LDA run on monoclinic TaSn2S5Se (Cm), nanosheet, 2 layers finished: calculated band gap = 0.00 eV
HSE06@PBE run on matlockite-type barium hydride chloride(1 0 0) slab, 10.9 Å film finished: calculated band gap = 4.40 eV
PBEsol run on orthorhombic SiGe(1 0 0) slab (Ama2), 7.8 Å film, hydrogen-capped finished: calculated band gap = 1.07 eV; vs experiment: Si0.5Ge0.5 (alloy, amorphous): optical gap = 1.43 eV (film, hydrogenated a-Si,Ge:H, about 50 at.% Ge, magnetron sputtered, Tauc plot)
HSEsol run on thortveitite-type indium pyrosilicate finished: calculated band gap = 4.86 eV
r2SCAN run on hexagonal Co3Ga (P63/mmc) finished: calculated band gap = 0.00 eV
HSE06@PBE run on triclinic HfZrBr3Cl5 (P1) finished: calculated band gap = 4.57 eV
HSEsol run on GeBi2Te4 (R-3m), sheet, 1 layer finished: calculated band gap = 1.35 eV; vs experiment: bulk GeBi2Te4 (R-3m): band gap = 0.18 eV
PBEsol run on monoclinic SrHfRu4Si4(0 1 0) slab (C2/m), 8.3 Å film finished: calculated band gap = 0.00 eV
r2SCAN run on SrPd2Ge2 (I4/mmm), (100) surface, 8.7 Å film finished: calculated band gap = 0.00 eV; vs experiment: bulk SrPd2Ge2 (ThCr2Si2 type, I4/mmm): band gap = 0 eV (a metal, no gap)
PBEsol run on rhombohedral CsSnI3 (caesium tin iodide) (R-3m) (remark: doubtful: the gap is so narrow that the bands may be crossed or inverted) finished: calculated band gap = 0.09 eV
HSE06@PBE run on rhombohedral Ga2TeSe (R3m) finished: calculated band gap = 0.99 eV; vs experiment: GaTe0.5Se0.5 (alloy, monoclinic, C2/m): band gap = 1.8 eV (nanostructure, photoluminescence)
rVV10 run on CaCo2As2, (101)-oriented film, about 11 Å thick (on the ordered crystal's own axes), with Ge for the outermost As finished: calculated band gap = 0.00 eV
PBEsol run on MgGeP2 (I-42d) finished: calculated band gap = 1.29 eV; vs experiment: MgGeP2 (sphalerite, F-43m): band gap = 2.0 eV
HSEsol run on monoclinic SnGeF4 (P21) finished: calculated band gap = 4.71 eV
PBEsol run on NaGe2N3 (Cmc21) finished: calculated band gap = 2.53 eV
HSE06@PBE run on monoclinic Ge4Si (C2/m) (remark: doubtful: the step to a band edge, which was taken from another method's bands, may not hold here) finished: calculated band gap = 0.76 eV; vs experiment: Ge0.8Si0.2 (diamond, random alloy, Fd-3m): band gap = 0.85 eV (300 K)
HSE06@PBE run on tetragonal Pb2MoWO8 (I-4) finished: calculated band gap = 4.01 eV
PBE run on FeSb2 (Pnnm), (001) surface, 6.2 Å film (remark: doubtful) finished: calculated band gap = 0.00 eV; vs experiment: bulk FeSb2 (marcasite, Pnnm): band gap = 0.03 eV (single crystal, electrical resistivity)
r2SCAN run on Ag (metallic silver), (111)-oriented film, about 12 Å thick, with Au for the outermost Ag finished: calculated band gap = 0.00 eV
LDA (VWN) run on hexagonal InTe (indium(II) telluride) (P63/mmc), nanosheet, 2 layers finished: calculated band gap = 0.90 eV; vs experiment: InTe (P63/mmc): band gap = 1.8 eV (film, 2 layers, scanning tunnelling spectroscopy)
vdW-DF-C09 run on beta-trisilicon tetranitride finished: calculated band gap = 4.12 eV; vs experiment: Si3N4 (amorphous): band gap = 5.0 eV (298 K)
HSE06@PBE run on In2AlP3 (Cc) finished: calculated band gap = 2.19 eV
HSE06 run on monoclinic HfSnSe2S2 (Cm) finished: calculated band gap = 1.35 eV
r2SCAN+D3(BJ) run on monoclinic Hf3ZrSe8 (C2/m), nanosheet, 2 layers finished: calculated band gap = 0.84 eV
PBE run on trigonal InAuCuSb (P3m1) finished: calculated band gap = 0.00 eV
PBEsol run on hexagonal Ag3Cd(0001) slab (P63/mmc), 4.8 Å film finished: calculated band gap = 0.00 eV
HSE06 run on trigonal Zn2PBr (P3m1), nanosheet, 4 layers finished: calculated band gap = 0.60 eV
HSEsol run on trigonal Hg2SeTe(11-20) slab (P3m1), 9.1 Å film finished: calculated band gap = 1.29 eV
HSE06 run on monoclinic As2Te3 (diarsenic tritelluride) (C2/m), nanosheet, 2 layers finished: calculated band gap = 0.84 eV; vs experiment: bulk As2Te3 (C2/m): band gap = 1.0 eV (298 K)
HSE06 run on rhombohedral GeBiSbTe4 (R3m), nanosheet, 2 layers finished: calculated band gap = 0.85 eV; vs experiment: bulk GeBiSbTe4 (trigonal, R-3m): band gap = 0.2 eV
HSE06 run on rhombohedral CdInAlO4(11-20) slab (R3m), 6.7 Å film finished: calculated band gap = 2.65 eV
HSE03 run on orthorhombic MgBi2O6 (Pmn21) finished: calculated band gap = 0.88 eV; vs experiment: MgBi2O6 (P42/mnm): band gap = 1.8 eV (approximate, n-type conducting)